Q: What does mBJ give for Hf2ZnMgO6 (R3)?
A: The calculated bandgap energy is 6.10 eV.

Task: estimate the MACE-MPA-0 (machine-learned potential) result for MnTe2 (Pa-3) (+3% biaxial strain in the (110) plane, other dimensions held).
Answer: strain energy 9.149 meV per atom and average in-plane stress (σxx + σyy)/2 (tensile > 0) 1.899 GPa

Task: estimate the DFT-PBE result for Nb2CN (Imma) (+1% uniaxial strain along [100]).
Answer: strain energy 1.460 meV per atom and uniaxial stress (+ tensile, − compressive) 4.052 GPa

Task: estimate the DFT-PBEsol result for Nb2TaCN2 (C2) (remark: doubtful: the k-mesh, or the interpolation on it, may be too coarse).
Answer: density of states within about 0.2 eV of the Fermi energy 0.419 states/eV per atom

Q: What does DFT-r2SCAN give for Sn2CdMgO4 (Pm)?
A: The a-axis length is 5.083 Å, the unit-cell parameter b is 3.531 Å, the lattice parameter c is 7.647 Å, the density is 5.459 g cm⁻³, the ⟨dNN⟩ is 2.074 Å and the lattice parameter β (conventional cell) is 103.8 °.

Task: estimate the LDA (VWN) result for InMg5 (P-62m).
Answer: calculated bandgap energy 0.00 eV

Q: What does DFT-PBEsol give for Cs2HfI6 (Fm-3m)?
A: The softest optical mode frequency at q = 0 (negative if unstable) is 14.59 cm-1, the average high-frequency dielectric constant is 4.506, the long-wavelength refractive index n∞ averaged over polarisation directions is 2.123 and the optical anisotropy Δn (ne − no) is 0.000.

Task: estimate the WC result for MoHfGe2 (Immm).
Answer: cell volume per atom 16.9 Å³/atom

Q: What does DFT-r2SCAN give for Nb3ZrO8 (Cmmm) (+2.4% biaxial strain in the (010) plane)?
A: The a-axis length is 7.251 Å, the unit-cell parameter b is 9.830 Å, the lattice parameter c is 3.625 Å, the density is 6.400 g cm⁻³, the ⟨dNN⟩ is 2.177 Å and the shortest bond length from Zr to its first coordination sphere is 2.210 Å.

Task: estimate the DFT-PBEsol result for NiAs-type CrSb.
Answer: cell volume per atom 19.3 Å³/atom
Experiment gives CrSb (P63/mmc) a volume of 19.88 Å³/atom (diffraction).

Task: estimate the AM05 result for Ni4GeSi (P-6m2) (at 2.5 GPa).
Answer: density of states within about 0.2 eV of the Fermi energy 0.566 states/eV per atom

Task: estimate the DFT-PBE result for AlN (Fm-3m) (-3% biaxial strain in the (001) plane, other dimensions held).
Answer: softest optical mode frequency at q = 0 (negative if unstable) 421.7 cm-1

Task: estimate the PBE+D3 result for GaBAs2 (P3m1) (remark: doubtful).
Answer: density of states within about 0.2 eV of the Fermi energy 0.039 states/eV per atom

Task: estimate the DFT-r2SCAN result for Zn2SrN2 (P2/m).
Answer: cell volume per atom 14.9 Å³/atom

Q: What does DFT-r2SCAN give for Ni6PtMn (Pmm2) (remark: doubtful: it includes the strain energy of another functional's geometry)?
A: The formation enthalpy is -0.10 eV/atom.

Task: estimate the PBE+D3(BJ) result for 2H-WSe2 (-2.25% biaxial strain in the (0001) plane).
Answer: cell volume per atom 19.2 Å³/atom
In the lab, unstrained WSe2 (P63/mmc) shows a volume of 20.26 Å³/atom (diffraction).

Q: What does GLLB-SC give for W2S3Se (P3m1) (+3% uniaxial strain along [11-20])?
A: The calculated smallest direct gap is 1.517 eV.

Task: estimate the DFT (LDA) result for GeSi3 (Cm) (+0.75% uniaxial strain along [100]).
Answer: electron effective mass 0.27 m_0

Task: estimate the PBE+D3(BJ) result for W4Se7Te (P3m1) (-1% biaxial strain in the (0001) plane).
Answer: a-axis length 3.274 Å, lattice parameter c 25.93 Å, density 9.770 g cm⁻³, ⟨dNN⟩ 2.548 Å, shortest bond length from Te to its first coordination sphere 2.704 Å and maximum first-shell bond length around tellurium 2.704 Å

Q: What does DFT-PBEsol give for ilmenite-type TiMnO3 (-1% uniaxial strain along [0001])?
A: The net magnetization is 0.00 μ_B/atom.

Q: What does DFT-PBE give for NbSc2SrO6 (R32) (at 4.5 GPa)?
A: The electronic density of states at the Fermi level N(EF) is 0.660 states/eV per atom.

Task: estimate the DFT-r2SCAN result for Sr2OSe (R-3m).
Answer: direction-averaged hole mass mh (harmonic mean) 0.579 m_0

Task: estimate the DFT-PBEsol result for CaCdMg2Te4 (Cm).
Answer: formation enthalpy -0.82 eV/atom

Task: estimate the DFT-PBEsol result for a two-dimensional crystal of SnO (+0.8% uniaxial strain in its plane, at right angles to a shortest lattice vector).
Answer: ⟨dNN⟩ 2.222 Å, out-of-plane distance between the outermost atoms 2.352 Å, shortest bond length from O to its first coordination sphere 2.222 Å, maximum first-shell bond length around oxygen 2.229 Å and in-plane transverse strain -0.845 %